{"compound": "beta-SbO₂", "system": "600 K", "method": "r²SCAN", "κph [W m⁻¹ K⁻¹]": 4.8, "phonon thermal conductivity of the isotopically pure crystal [W m⁻¹ K⁻¹]": 4.8, "lattice thermal conductivity of a polycrystal with 100 nm grains [W m⁻¹ K⁻¹]": 3.5, "lattice thermal diffusivity [mm²/s]": 1.6, "isochoric heat capacity per unit volume [MJ/(m³ K)]": 2.97, "anharmonic phonon linewidth as a percentage of phonon frequency (weighted by heat capacity)": 3.2}
{"compound": "ZrMo2O8", "space_group": "C2/c", "system": "at 600 K", "method": "r²SCAN", "κL,a [W m⁻¹ K⁻¹]": 1.6, "κph ∥ b [W m⁻¹ K⁻¹]": 1.3, "c-axis phonon thermal conductivity kph [W m⁻¹ K⁻¹]": 1.6}
{"compound": "CoO", "space_group": "R-3m", "system": "at 600 K", "method": "r2SCAN+U", "κph [W m⁻¹ K⁻¹]": 9.1, "phonon thermal conductivity of the isotopically pure crystal [W m⁻¹ K⁻¹]": 9.1, "lattice thermal conductivity of a polycrystal with 100 nm grains [W m⁻¹ K⁻¹]": 6.9, "lattice thermal diffusivity [mm²/s]": 2.2, "isochoric heat capacity per unit volume [MJ/(m³ K)]": 4.08, "anharmonic phonon linewidth as a percentage of phonon frequency (weighted by heat capacity)": 5.9}
{"compound": "Sr3Ga3TaSi2O14", "space_group": "P321", "system": "at 600 K", "method": "r²SCAN", "κL,a [W m⁻¹ K⁻¹]": 1.1, "κph ∥ b [W m⁻¹ K⁻¹]": 1.1, "c-axis phonon thermal conductivity kph [W m⁻¹ K⁻¹]": 1.5}
{"compound": "rhombohedral Cu₂Cr₃TiS₈", "space_group": "R-3m, no. 166", "system": "600 K", "method": "r²SCAN", "remark": "metallic, and in good metals electrons carry most of the heat; the lattice part leaves out scattering by electrons, so may be too high", "κL,a [W m⁻¹ K⁻¹]": 4.6, "κph ∥ b [W m⁻¹ K⁻¹]": 4.6, "c-axis phonon thermal conductivity kph [W m⁻¹ K⁻¹]": 3.9}
{"compound": "tetragonal ordered SrTe₀.₈Se₀.₂", "space_group": "I4/mmm, no. 139", "system": "600 K", "method": "r2SCAN+rVV10", "κL,a [W m⁻¹ K⁻¹]": 3.2, "κph ∥ b [W m⁻¹ K⁻¹]": 3.2, "c-axis phonon thermal conductivity kph [W m⁻¹ K⁻¹]": 2.3}
{"compound": "Ba3SmInS6", "space_group": "R-3c", "system": "at 600 K", "method": "r2SCAN+rVV10", "κL,a [W m⁻¹ K⁻¹]": 0.92, "κph ∥ b [W m⁻¹ K⁻¹]": 0.92, "c-axis phonon thermal conductivity kph [W m⁻¹ K⁻¹]": 1.3}
{"compound": "tetragonal Ba₃Mn₂S₇", "space_group": "I4/mmm, no. 139", "system": "300 K", "method": "r²SCAN", "remark": "metallic, and in good metals electrons carry most of the heat; the lattice part leaves out scattering by electrons, so may be too high", "κph [W m⁻¹ K⁻¹]": 0.97, "phonon thermal conductivity of the isotopically pure crystal [W m⁻¹ K⁻¹]": 0.98, "lattice thermal conductivity of a polycrystal with 100 nm grains [W m⁻¹ K⁻¹]": 0.87, "lattice thermal diffusivity [mm²/s]": 0.59, "isochoric heat capacity per unit volume [MJ/(m³ K)]": 1.66, "anharmonic phonon linewidth as a percentage of phonon frequency (weighted by heat capacity)": 6.8}
{"compound": "Cu6TaNbTe8", "space_group": "P-4m2", "system": "at 600 K", "method": "r2SCAN+rVV10", "κL,a [W m⁻¹ K⁻¹]": 2.3, "κph ∥ b [W m⁻¹ K⁻¹]": 2.3, "c-axis phonon thermal conductivity kph [W m⁻¹ K⁻¹]": 2.4}
{"compound": "monoclinic Zn₂Sn₃O₈", "space_group": "C2/m, no. 12", "system": "600 K", "method": "r²SCAN", "κL,a [W m⁻¹ K⁻¹]": 5.5, "κph ∥ b [W m⁻¹ K⁻¹]": 9.7, "c-axis phonon thermal conductivity kph [W m⁻¹ K⁻¹]": 11}
{"compound": "RhSb2", "space_group": "P21/c", "system": "at 600 K", "method": "r²SCAN", "κL,a [W m⁻¹ K⁻¹]": 7.4, "κph ∥ b [W m⁻¹ K⁻¹]": 8.5, "c-axis phonon thermal conductivity kph [W m⁻¹ K⁻¹]": 8.1}
{"compound": "tetragonal ordered Sn₀.₅Ge₀.₂₅Si₀.₂₅", "space_group": "I-42d, no. 122", "system": "600 K", "method": "r²SCAN", "κph [W m⁻¹ K⁻¹]": 25, "phonon thermal conductivity of the isotopically pure crystal [W m⁻¹ K⁻¹]": 26, "lattice thermal conductivity of a polycrystal with 100 nm grains [W m⁻¹ K⁻¹]": 5.9, "lattice thermal diffusivity [mm²/s]": 17, "isochoric heat capacity per unit volume [MJ/(m³ K)]": 1.45, "anharmonic phonon linewidth as a percentage of phonon frequency (weighted by heat capacity)": 1.0}
{"compound": "monoclinic Ca₂P₂Se₆", "space_group": "P2₁/c, no. 14", "system": "600 K", "method": "r²SCAN", "κL,a [W m⁻¹ K⁻¹]": 0.55, "κph ∥ b [W m⁻¹ K⁻¹]": 0.59, "c-axis phonon thermal conductivity kph [W m⁻¹ K⁻¹]": 0.54}
{"compound": "orthorhombic YFeO₃", "space_group": "Pnma, no. 62", "system": "600 K", "method": "r2SCAN+U", "κph [W m⁻¹ K⁻¹]": 3.0, "phonon thermal conductivity of the isotopically pure crystal [W m⁻¹ K⁻¹]": 3.0, "lattice thermal conductivity of a polycrystal with 100 nm grains [W m⁻¹ K⁻¹]": 2.6, "lattice thermal diffusivity [mm²/s]": 0.88, "isochoric heat capacity per unit volume [MJ/(m³ K)]": 3.44, "anharmonic phonon linewidth as a percentage of phonon frequency (weighted by heat capacity)": 5.4}
{"compound": "orthorhombic InSe", "space_group": "Pnnm, no. 58", "system": "300 K", "method": "r2SCAN+rVV10", "κL,a [W m⁻¹ K⁻¹]": 2.5, "κph ∥ b [W m⁻¹ K⁻¹]": 4.3, "c-axis phonon thermal conductivity kph [W m⁻¹ K⁻¹]": 5.0, "expt.": "InSe (R3m): thermal conductivity = 0.76 W/(m K) (along c, 295 K, time-domain thermoreflectance); InSe (γ, R3m): thermal conductivity = 8.5 W/(m K) (in the basal plane)"}
{"compound": "Rb2TlBi", "space_group": "P21/m", "system": "at 300 K", "method": "r2SCAN+rVV10", "κph [W m⁻¹ K⁻¹]": 0.58, "phonon thermal conductivity of the isotopically pure crystal [W m⁻¹ K⁻¹]": 0.58, "lattice thermal conductivity of a polycrystal with 100 nm grains [W m⁻¹ K⁻¹]": 0.44, "lattice thermal diffusivity [mm²/s]": 0.63, "isochoric heat capacity per unit volume [MJ/(m³ K)]": 0.92, "anharmonic phonon linewidth as a percentage of phonon frequency (weighted by heat capacity)": 4.6}
{"compound": "orthorhombic MgCoPdO₄", "space_group": "Imma, no. 74", "system": "300 K", "method": "r2SCAN+U", "κL,a [W m⁻¹ K⁻¹]": 23, "κph ∥ b [W m⁻¹ K⁻¹]": 30, "c-axis phonon thermal conductivity kph [W m⁻¹ K⁻¹]": 20}
{"compound": "orthorhombic Mg₃Mn₂O₈", "space_group": "Cmce, no. 64", "system": "600 K", "method": "r2SCAN+U", "κL,a [W m⁻¹ K⁻¹]": 4.5, "κph ∥ b [W m⁻¹ K⁻¹]": 4.0, "c-axis phonon thermal conductivity kph [W m⁻¹ K⁻¹]": 4.9}
{"compound": "BiInTe", "space_group": "Pnma", "system": "at 300 K", "method": "r2SCAN+rVV10", "κL,a [W m⁻¹ K⁻¹]": 1.9, "κph ∥ b [W m⁻¹ K⁻¹]": 4.2, "c-axis phonon thermal conductivity kph [W m⁻¹ K⁻¹]": 1.1}
{"compound": "trigonal LaAl(PO₄)₂", "space_group": "P-3, no. 147", "system": "300 K", "method": "r²SCAN", "κph [W m⁻¹ K⁻¹]": 3.2, "phonon thermal conductivity of the isotopically pure crystal [W m⁻¹ K⁻¹]": 3.2, "lattice thermal conductivity of a polycrystal with 100 nm grains [W m⁻¹ K⁻¹]": 2.8, "lattice thermal diffusivity [mm²/s]": 1.4, "isochoric heat capacity per unit volume [MJ/(m³ K)]": 2.29, "anharmonic phonon linewidth as a percentage of phonon frequency (weighted by heat capacity)": 3.5}
{"compound": "rhombohedral Ag₂Mn(BO₃)₂", "space_group": "R-3, no. 148", "system": "300 K", "method": "r2SCAN+U", "κph [W m⁻¹ K⁻¹]": 3.0, "phonon thermal conductivity of the isotopically pure crystal [W m⁻¹ K⁻¹]": 3.0, "lattice thermal conductivity of a polycrystal with 100 nm grains [W m⁻¹ K⁻¹]": 2.5, "lattice thermal diffusivity [mm²/s]": 1.1, "isochoric heat capacity per unit volume [MJ/(m³ K)]": 2.65, "anharmonic phonon linewidth as a percentage of phonon frequency (weighted by heat capacity)": 2.4}
{"compound": "tetragonal ScGeSbO₆", "space_group": "P4₂nm, no. 102", "system": "300 K", "method": "r²SCAN", "κph [W m⁻¹ K⁻¹]": 20, "phonon thermal conductivity of the isotopically pure crystal [W m⁻¹ K⁻¹]": 21, "lattice thermal conductivity of a polycrystal with 100 nm grains [W m⁻¹ K⁻¹]": 11, "lattice thermal diffusivity [mm²/s]": 7.4, "isochoric heat capacity per unit volume [MJ/(m³ K)]": 2.73, "anharmonic phonon linewidth as a percentage of phonon frequency (weighted by heat capacity)": 1.1}
{"compound": "monoclinic ordered In₀.₅GaAl₀.₅O₃", "space_group": "C2/c, no. 15", "system": "300 K", "method": "r²SCAN", "κL,a [W m⁻¹ K⁻¹]": 10, "κph ∥ b [W m⁻¹ K⁻¹]": 12, "c-axis phonon thermal conductivity kph [W m⁻¹ K⁻¹]": 17}
{"compound": "monoclinic RbCrV₂O₇", "space_group": "P2/c, no. 13", "system": "300 K", "method": "r2SCAN+U", "κph [W m⁻¹ K⁻¹]": 3.9, "phonon thermal conductivity of the isotopically pure crystal [W m⁻¹ K⁻¹]": 3.9, "lattice thermal conductivity of a polycrystal with 100 nm grains [W m⁻¹ K⁻¹]": 3.0, "lattice thermal diffusivity [mm²/s]": 1.6, "isochoric heat capacity per unit volume [MJ/(m³ K)]": 2.42, "anharmonic phonon linewidth as a percentage of phonon frequency (weighted by heat capacity)": 1.6}